DFT results

NiWO4 [No. 13]
functional: AM05
remark: without LO-TO splitting
highest optical phonon frequency at Γ: 823 cm-1
measured: highest zone-centre phonon 891 cm⁻¹ (wolframite, monoclinic, powder, Raman)

rock-salt BaS [No. 225]
functional: SCAN
V/N: 33.0 Å^3/atom
measured: volume 32.58 Å³/atom (diffraction)

La2O2Te [No. 139]
functional: LAK
a-axis length: 4.180 Å
c lattice constant: 13.363 Å
measured: a = 4.123, c = 13.096 Å (diffraction)

FeGa3 [No. 136]
functional: MS2
sound velocity, longitudinal: 5.54 km s⁻¹
transverse sound velocity: 3.24 km s⁻¹
characteristic Debye temperature Θ: 428 K
measured: Debye temperature 382 K (single crystal, calorimetric, T^3 term of heat capacity below 3 K)

NiNb2O6 [Pbcn]
functional: optB86b-vdW
spin magnetic moment of Ni: 1.51 μ_B

NaBa4Sb3O12 [No. 229]
functional: r²SCAN+D3
total (electronic + ionic) dielectric constant: 21.4
measured: static permittivity 14.8 (cubic, at 1 MHz)

MgTe2O5 [Pbcn]
functional: HSE06+D3
calculated Eg (direct): 3.32 eV

cubic CoSe2 [Pa-3]
functional: r²SCAN+D3
spin magnetic moment of Co: 1.09 μ_B